Calculated properties

With PBEsol, we obtain for CoFeF4 (Cmmm) a net moment of 0.24 μB per atom.
With r2SCAN, we obtain for L10 FeNi (P4/mmm) (at 1.5 GPa) a net moment of 1.76 μB per atom. Experimentally, Fe0.5Ni0.5 (alloy, Fm-3m) at ambient pressure has a saturation moment per atom of 1.69 μB (experimental value quoted from Swartzendruber et al.).
Calculations on VTi2NbO8 (Cm) with PBEsol yield a net moment of 0.17 μB per atom.
Calculations on CrNa4O4 (P-1) with r2SCAN yield a net moment of 0.22 μB per atom.
With PBEsol, we obtain for Ru2GdSi2 (I4/mmm) a net moment of 1.42 μB per atom. In experiments on it, the saturation moment per atom is 1.4 μB (ThCr2Si2-type tetragonal, forced ferromagnetic, single crystal, 5 K, magnetization).
With PBE+U, we obtain for VOs2FeO8 (Cmcm) a net moment of 0.41 μB per atom.
With PBEsol, we obtain for NbCr3N4 (P4/mmm) a net moment of 0.94 μB per atom.
Calculations on NiCoFe2 (P4/mmm) ((001) plane strained biaxially by +1%) with PBEsol yield a net moment of 1.93 μB per atom.
With LDA, we obtain for FeLiS2 (P-3m1) (shear strain of +1.8% between the [0001] and [1-100] directions) a net moment of 0.24 μB per atom.
With WC, we obtain for RuLaSrBaO6 (R3) ((0001) plane strained biaxially by -4.5%) a net moment of 0.30 μB per atom.
Calculations on AlMn3 (Fm-3m) with WC (remark: not the ground state) yield a net moment of 0.63 μB per atom.
Calculations on silver chromite (C2/m) ((010) plane strained biaxially by +0.75%) with LDA yield a net moment of 0.00 μB per atom.
Calculations on CoFeB2 (P2_1/m) (+4.5% [001] uniaxial strain) with revPBE yield a net moment of 0.29 μB per atom.
With PBE+U, we obtain for NbCr3RbO9 (Pmn2_1) a net moment of 0.43 μB per atom.
Calculations on SrFeNO2 (P4/mmm) (at 7.5 GPa) with PBEsol yield a net moment of 0.38 μB per atom.
Calculations on Ga3V (Pm-3n) with WC (remark: not the ground state) yield a net moment of 0.48 μB per atom.
With PBEsol, we obtain for L21 InMnNi2 a net moment of 1.07 μB per atom. Experiment gives it a saturation moment per atom of 1.1 μB (powder, ground-state spontaneous magnetisation).
Calculations on FeKSSe (Cc) with PBE (remark: not the ground state) yield a net moment of 0.67 μB per atom.
Calculations on bcc iron (Im-3m) with LDA yield a net moment of 2.11 μB per atom. In the lab, it shows a saturation moment per atom of 2.22 μB (from saturation magnetisation).
With PBE, we obtain for Ru2CaSrO6 (I-42m) ((100) plane strained biaxially by +1.5%) a net moment of 0.39 μB per atom.
With PBE+U, we obtain for CuCrO2 (C2/m) a net moment of 0.00 μB per atom.
Calculations on CoMnS (P4/nmm) with BLYP yield a net moment of 1.31 μB per atom.
Calculations on MnVB (Fmmm) with r2SCAN yield a net moment of 0.37 μB per atom.
Calculations on VHf (P-6m2) with PBE yield a net moment of 0.54 μB per atom.
With PBE, we obtain for PdFe3Ta2 (P6_3/mmc) a net moment of 0.00 μB per atom.
With r2SCAN, we obtain for TaFePb2Si2 (C2/m) a net moment of 0.39 μB per atom.
Calculations on Co2Fe (P-6m2) ((0001) plane strained biaxially by +2.4%) with r2SCAN yield a net moment of 2.01 μB per atom.
With r2SCAN, we obtain for Re2S3Te (P3m1) a net moment of 0.14 μB per atom.
Calculations on Ga5CoTb (P4/mmm) ((100) plane strained biaxially by +1.2%) with PBE yield a net moment of 0.82 μB per atom.
With PBEsol, we obtain for double perovskite MoCoBa2O6 ((001) plane strained biaxially by +1%) a net moment of 0.30 μB per atom.
Calculations on SnMn3C (Pm-3m) ((001) plane strained biaxially by -1%) with LAK yield a net moment of 1.73 μB per atom. Experiment gives unstrained SnMn3C (cubic antiperovskite, Pm-3m) a saturation moment per atom of 0.234 μB (powder, 5 K, SQUID magnetization).
Calculations on a sheet of VSnS2Se2 (+0.75% uniaxial strain in its plane, at right angles to a shortest lattice vector) with PBE yield a net moment of 0.14 μB per atom.